Q: What does MACE-MPA-0 (machine-learned potential) give for Mg2SnSiO6 (space group No. 146) (uniaxial ε_[0001] = +3%, ε_⊥ = 0)?
A: The strain energy per atom is 6.768 meV per atom and the applied uniaxial stress (σ > 0 for tension) is 6.729 GPa.

Q: What does LDA give for La3Al (space group No. 221) (constrained to the La3In lattice)?
A: The DOS within ~0.2 eV of E_F is 1.257 states/eV per atom, the Fermi velocity averaged over the Fermi surface is 3.529 10⁵ m/s, the Voigt–Reuss–Hill shear modulus is 20.20 GPa, the Hill-averaged Young's modulus is 51.63 GPa, the C11 is 58.68 GPa and the C12 is 28.75 GPa.

Q: What does GW (G0W0 from PBE) give for 2H-WSe2 (biaxial ε_∥ = -1.5%, (0001) plane)?
A: The calculated band gap is 1.26 eV.
In experiments on unstrained WSe2 (P63/mmc), the band gap is 1.16 eV (single crystal, indirect, photocurrent spectroscopy).

Task: estimate the PBE+U result for Mn6SbCoO12 (space group P1).
Answer: max. atomic spin moment m_s 4.010 μ_B

Q: What does PBEsol give for RbLaHf2S6 (space group No. 123)?
A: The enthalpy of formation is -1.65 eV atom⁻¹.

Q: What does LAK give for TaWMoRu (space group No. 216) (biaxial ε_∥ = +1%, (001) plane)?
A: The DOS within ~0.2 eV of E_F is 0.629 states/eV per atom and the Fermi velocity averaged over the Fermi surface is 4.223 10⁵ m/s.

Q: What does PBEsol give for hcp Pd (space group No. 194)?
A: The lowest Γ-point phonon frequency excluding acoustic modes (imaginary reported as negative) is 71.29 1/cm.

Task: estimate the WC result for Hf3Nb2N5 (space group No. 166) (under an applied pressure of 6 GPa).
Answer: DOS within ~0.2 eV of E_F 0.341 states/eV per atom

Task: estimate the MACE-MPA-0 (machine-learned potential) result for Pt3Cd3Ga2 (space group No. 25) (remark: without LO-TO splitting).
Answer: highest-frequency Γ mode without LO–TO splitting 252 1/cm

Task: estimate the r²SCAN result for Na2Si2O5 (space group No. 123).
Answer: cell volume per atom 9.6 Å^3/atom
Experimentally, Na2Si2O5 (P21/c) has a volume of 13.09 Å³/atom (diffraction).

Q: What does r²SCAN give for ZrTi2N3 (space group C2/m) (C2/m order)?
A: The cell volume per atom is 10.4 Å^3/atom.

Task: estimate the PBEsol+D3(BJ) result for SnO (space group No. 31) (-1% uniaxial strain parallel to [001]) (remark: doubtful: it relaxed to a cell whose proportions differ from the given one's by over 8%).
Answer: cell volume per atom 16.2 Å^3/atom
When unstrained SnO (P4/nmm) is measured, the volume is 17.48 Å³/atom (diffraction).